First-principles data

Within r2SCAN+rVV10, GaAlO$_3$ (space group Cc) is found to have a theoretical band gap of 4.0 eV. Experiment gives GaAlO3 (alloy, R-3c) a band gap of 6.45 eV (film, XPS energy-loss onset).